Simulation summary

r²SCAN+U run on tetragonal LiMoO2 (I4_1/amd, No. 141) finished: calculated least direct gap = 3.33 eV
HSE06 run on AlGe2Si2As (P3m1) finished: calculated least direct gap = 1.71 eV
HSE06 run on orthorhombic Tl2Ca2O5 (Cmc2_1, No. 36) finished: calculated least direct gap = 2.32 eV
HSE06 run on orthorhombic Be3SiAs2Te2 (Pmma, No. 51) finished: calculated least direct gap = 0.96 eV, calculated band gap with spin-orbit coupling = 0.84 eV
r²SCAN+rVV10 run on tetragonal NiSc2RuTe2 (I-42d, No. 122) finished: calculated least direct gap = 0.76 eV
HSE06 run on ZrW2O8 (C2/c) finished: calculated least direct gap = 5.09 eV, density = 6.79 g/cm³, energy above competing phases = 36 meV/atom; vs experimental value: ZrW2O8 (P213): optical gap = 4.0 eV (at an unstated temperature); ZrW2O8 (cubic, ordered, P213): density = 5.0345 g/cm³ (0.3 K)
HSE06 run on monoclinic CsCuHfTe3 (P2_1/m, No. 11) finished: calculated least direct gap = 0.63 eV
HSE06 run on cubic Ca2HgGe (Fm-3m, No. 225) finished: calculated least direct gap = 0.05 eV
HSE06 run on cubic BN (F-43m, No. 216) finished: calculated least direct gap = 10.65 eV, density = 3.54 g/cm³; vs experimental value: density = 3.48 g/cm³ (cubic, theoretical full density); BN (hexagonal (h-BN), P63/mmc): smallest direct gap = 6.45 eV (film, doped, 300 K, photocurrent excitation spectroscopy)
HSE06 run on triclinic CsNaY3(O2)F9 (P1, No. 1) finished: calculated least direct gap = 6.70 eV
HSE06 run on cubic BaPd3Hf4O12 (Im-3, No. 204) finished: calculated least direct gap = 2.88 eV, calculated band gap with spin-orbit coupling = 2.85 eV
PBE0 run on double perovskite Sr2MgTeO6 (I4/m, No. 87) finished: calculated least direct gap = 5.47 eV, density = 5.66 g/cm³, energy above competing phases = -53 meV/atom
HSE06 run on rhombohedral CaGe(BO3)2 (R-3, No. 148) finished: calculated least direct gap = 6.94 eV, calculated band gap with spin-orbit coupling = 6.70 eV
HSE06 run on cubic NaLi2Bi (Fm-3m, No. 225) finished: calculated least direct gap = 1.13 eV
HSE06 run on orthorhombic CsNbB2O6 (Pmn2_1, No. 31) finished: calculated least direct gap = 5.08 eV, calculated band gap with spin-orbit coupling = 4.81 eV
HSE06 run on cubic Cu3Ge5P6 (I-43m, No. 217) finished: calculated least direct gap = 1.14 eV
r²SCANh run on delafossite AgScO2 (R-3m, No. 166) finished: calculated least direct gap = 4.01 eV, density = 5.58 g/cm³, energy above competing phases = -32 meV/atom
HSE06+D3 run on cubic IrB (F-43m, No. 216) finished: calculated least direct gap = 0.56 eV, calculated band gap with spin-orbit coupling = 0.06 eV, density = 13.58 g/cm³, energy above competing phases = 456 meV/atom
HSE06 run on monoclinic Ba2YSb3Te8 (P2_1/m, No. 11) finished: calculated least direct gap = 1.16 eV, calculated band gap with spin-orbit coupling = 0.92 eV
r2SCAN run on tetragonal MgCd2Sb2 (P4_2/nmc, No. 137) finished: calculated least direct gap = 0.35 eV
HSE06 run on hexagonal Mg2Mo3O8 (P6_3mc, No. 186) finished: calculated least direct gap = 3.04 eV, density = 5.46 g/cm³
HSE06 run on orthorhombic Zn2AlTaN4 (Pna2_1, No. 33) finished: calculated least direct gap = 4.11 eV, density = 6.80 g/cm³, energy above competing phases = 7 meV/atom
r2SCAN run on BeBO3 (P21/c) finished: calculated least direct gap = 5.93 eV
r²SCAN+rVV10 run on trigonal W2TeSe3 (P3m1, No. 156) finished: calculated least direct gap = 1.17 eV